First-principles data

YCu (space group Pm-3m)
functional: PET-OMAD-S (machine-learned potential)
arithmetic mean of the Voigt and Reuss shear moduli: 33.67 GPa
Young's modulus (Voigt–Reuss–Hill average): 87.45 GPa
C11: 111.9 GPa
C12: 52.63 GPa
C44: 36.68 GPa
Poisson's ratio (Voigt–Reuss–Hill average): 0.299
measured: C11 116 GPa, C12 48.4 GPa (300 K, experiment quoted from Morris et al. 2004), C44 31.9 GPa, Poisson's ratio 0.3 (from measured elastic constants)

PdTeSe(11-20) slab (space group P3m1, trigonal), 9.7 Å film
functional: PBEsol
E_vac − E_F: 4.63 eV

NbVO5(100) slab (space group Pmn21, orthorhombic), 5.6 Å film
functional: LAK
remark: doubtful: it includes the strain energy of another functional's geometry
surface energy per unit area: 0.60 J/m2

PdAg2(001) slab (space group Immm, orthorhombic), 8.6 Å film
functional: PBE
Fermi-level density of states: 0.279 states/eV per atom

MgFeClI3, 2D slab
functional: HSE06
net magnetic moment μ: 0.67 Bohr magnetons per atom

Ti3MoCN3 (space group Amm2), W substituting for Mo, 1 in 4
functional: PET-OMat-S (machine-learned potential)
substitutional energy: 0.36 eV

WMoS4 (space group Pmmn, orthorhombic), 2D slab, 3 layers
functional: HSEsol
EA: 4.07 eV

zinc-blende AlP (space group F-43m), (110) surface, 7.8 Å film
functional: PW91
IP: 5.67 eV

PtNiSi2(100) slab (space group Pmn21, orthorhombic), 5.2 Å film
functional: PBEsol
E_vac − E_F: 4.73 eV

Hf8N5 (space group P-4m2, tetragonal), neutral Hf vacancy (site 2 of 4), 26-atom cell
functional: r²SCAN
density of states within about 0.4 eV of the Fermi energy: 0.407 states/eV per atom

RbBe2BO3F2 (space group R32)
functional: PBE
a-axis lattice constant: 4.475 Å
lattice parameter c: 20.52 Å
measured: a = 4.434, c = 19.758 Å (R32, single crystal, X-ray diffraction)

alpha-GeTe(11-20) slab, 8.4 Å film
functional: PBEsol
computed direct gap E_g,dir: 0.764 eV

2H-WSSe, 2D slab, 2 layers
functional: r²SCAN+D3(BJ)
remark: doubtful
EA: 4.76 eV

Ga2PAs (space group Pmc21), (110) surface, 10.3 Å film
functional: GLLB-SC
computed direct gap E_g,dir: 2.136 eV
measured: GaP0.5As0.5 (alloy, F-43m): smallest direct gap 2.04 eV (polycrystal, 1e+17 carriers per cm³, 300 K, electroreflectance)

fcc Ni(001) slab, 15.8 Å film
functional: WC
remark: doubtful: it includes the strain energy of another functional's geometry
surface energy per unit area: 2.60 J/m2
measured: Ni (Fm-3m): mean surface energy 2.28 J/m² (crystal-vapor)

vulcanite CuTe, 2D slab, 1 layer
functional: r²SCAN+D3(BJ)
density of states within about 0.2 eV of the Fermi energy: 0.332 states/eV per atom

CsSb2S4 (space group P-1), neutral Cs vacancy, 28-atom cell, from the pure elements
functional: PBE
defect formation energy: 3.11 eV

FeCoNi (space group I4mm), (100) surface, 6.1 Å film
functional: PBEsol
surface energy per unit area: 2.75 J/m2

Al3Nb3N8 (space group P-6, hexagonal)
functional: LDA
remark: doubtful
hole conductivity effective mass (directional harmonic mean): 1.323 mₑ

Mg4H2O5 (space group P-3m1)
functional: r²SCAN+rVV10
computed energy band gap: 5.16 eV

cubic Ag2O(111) slab (space group Pn-3m, cubic), 10.9 Å film
functional: PBE+D3(BJ)
IP: 4.95 eV

TaSnS3Se (space group Pm, monoclinic), Ga replacing Sn, 1 in 4
functional: r²SCAN+D3(BJ)
density of states within about 0.4 eV of the Fermi energy: 0.289 states/eV per atom

Mg5ZnO6(010) slab (space group Cmmm, orthorhombic), 19.0 Å film
functional: PBEsol
IP: 4.27 eV

Ge2Sb2Te5(100) slab (space group P-1, triclinic), 10.2 Å film
functional: HSE06
computed energy band gap: 0.44 eV
measured: bulk Ge2Sb2Te5 (phase not stated): optical gap 0.5 eV (polycrystal, optical absorption)

CdHgZnTe3 (space group P3m1), (11-20) surface, 6.7 Å film
functional: HSEsol
EA: 3.65 eV

AlGa3P4 (space group P-43m), neutral P vacancy, 32-atom cell
functional: PBE
remark: doubtful
total spin moment m_s of the cell: 0.326 μB
max. atomic spin moment m_s: 0.023 μB

Hf3Ge2 (space group P4/mbm, tetragonal), Y replacing Hf (4-fold site), 1 in 18
functional: PBEsol
substitutional energy: 0.62 eV

LT-TiPtGe(110) slab, 8.3 Å film
functional: LDA
average nearest-neighbor distance: 2.481 Å
geometric slab thickness excluding atomic radii: 6.258 Å
minimum atomic pair distance r_min: 2.453 Å

hexagonal WSi2 (space group P6222), (0001) surface, 8.8 Å film
functional: PBEsol
average nearest-neighbor distance: 2.485 Å
geometric slab thickness excluding atomic radii: 6.738 Å
minimum atomic pair distance r_min: 2.425 Å

SrSnO3 (space group R-3, rhombohedral), Al replacing Sn, 1 in 6
functional: r²SCAN
total spin moment m_s of the cell: 1 μB
max. atomic spin moment m_s: 0.156 μB

Al2InGa9N12 (space group P31m)
functional: PBEsol
hole conductivity effective mass (directional harmonic mean): 0.451 mₑ
enthalpy of mixing ΔH_mix from the P3m1 end members InGa3N4 and AlGa3N4: -12.24 meV/atom

Hf2Ti2NbN5(010) slab (space group Imm2, orthorhombic), 4.4 Å film
functional: PBEsol
computed energy band gap: 0.00 eV